DFT results

- fluorite CeO₂: r2SCAN+D3(BJ)-ATM V/N 13 A^3/atom [expt.: volume 13.18 Å³/atom (298 K, diffraction)]
- silver scandium aluminum oxide Ag₂ScAlO₄ [#10], 1 + 1 superlattice: MACE-MPA-0 (machine-learned potential) V/N 13 A^3/atom
- Mg-Pt-Al-Ga compound Mg₂Pt₂AlGa [#164], 2 + 2 superlattice: PET-OMat-S (machine-learned potential) V/N 17 A^3/atom
- V2CoIrNi2Si6 [Pc], 2 + 2 superlattice: MACE-MPA-0 (machine-learned potential) V/N 14 A^3/atom
- hexagonal Ni₃Sn: r²SCAN V/N 13 A^3/atom [expt.: volume 12.89 Å³/atom (diffraction)]
- Al2 As1 P1 [#187], 1 + 1 superlattice: LDA V/N 17 A^3/atom
- Rh2 S2 Si1 Sn1 [#2], 4 + 4 superlattice: r²SCAN V/N 17 A^3/atom
- tantalum niobium sulfide TaNbS₄ [#187], 1 + 1 superlattice: rVV10 V/N 20 A^3/atom
- samarium indium telluride SmInTe₂ [#166]: r²SCAN V/N 34 A^3/atom
- potassium indium gallium sulfide K₂InGaS₄ [#5], 1 + 1 superlattice: GGA-PBEsol V/N 32 A^3/atom
- tantalum tungsten sulfide TaWS₄ [#160], 1 + 1 superlattice: r2SCAN+D3(BJ) V/N 19 A^3/atom
- strontium iron oxide SrFeO₂ [#63]: GGA-PBEsol (remark: doubtful) V/N 14 A^3/atom [expt.: SrFeO2 (P4/mmm): volume 13.84 Å³/atom (diffraction)]
- RuO2 [P42/mnm]: GGA-PBEsol V/N 10 A^3/atom [expt.: volume 10.46 Å³/atom (diffraction)]
- iron titanium silicide Fe₂TiSi [#225]: HSE V/N 11 A^3/atom
- S4 Se1 Sr6 Te1 [#5]: GGA-PBEsol V/N 29 A^3/atom
- Ag1 O2 P1 [#6]: LDA V/N 14 A^3/atom
- sodium strontium antimonide NaSrSb [#216]: HSE V/N 37 A^3/atom
- L12 ZrIr₃ [#221]: GGA-PBEsol V/N 15 A^3/atom [expt.: volume 15.29 Å³/atom (diffraction)]
- Al2 Mg2 Si1 [#10]: GGA-PBEsol V/N 18 A^3/atom
- Al2 Br1 Cl1 S1 Se1 [#6], 2 + 2 superlattice: PET-OMAD-S+D3(BJ) (machine-learned potential) V/N 24 A^3/atom
- barium strontium oxide BaSrO₂ [#187], 1 + 1 superlattice: r2SCAN+SOC V/N 19 A^3/atom
- Rh-Fe-Ir compound Rh₆FeIr [#187], 1 + 1 superlattice: GGA-PBEsol V/N 13 A^3/atom
- hafnium iron selenide Hf₆FeSe₂ [#189]: MACE-MPA-0 (machine-learned potential) V/N 19 A^3/atom
- cubic Laves phase LaAl₂ [#227]: SevenNet-0 (machine-learned potential) V/N 23 A^3/atom
- barium cadmium bismuth hydride BaCdBiH [#129]: r²SCAN V/N 27 A^3/atom
- zirconium tantalum carbide ZrTaC₂ [#164], 3 + 3 superlattice: rMS-RPBEl V/N 12 A^3/atom
- titanium cobalt germanide TiCoGe [#62]: HSEsol V/N 13 A^3/atom
- Ta-V-Ru compound Ta₅V₅Ru₂ [#47], 1 + 1 superlattice: r²SCAN V/N 15 A^3/atom
- manganese vanadium silicide Mn₂VSi [#216]: GGA-PBEsol (remark: doubtful) V/N 11 A^3/atom
- Ba-La-Fe compound BaLa₂Fe [#160]: GGA-PBEsol V/N 33 A^3/atom
- lanthanum palladium gallium nitride LaPdGaN [#129]: GGA-PBEsol V/N 17 A^3/atom
- CePtSi [I41md]: TM V/N 20 A^3/atom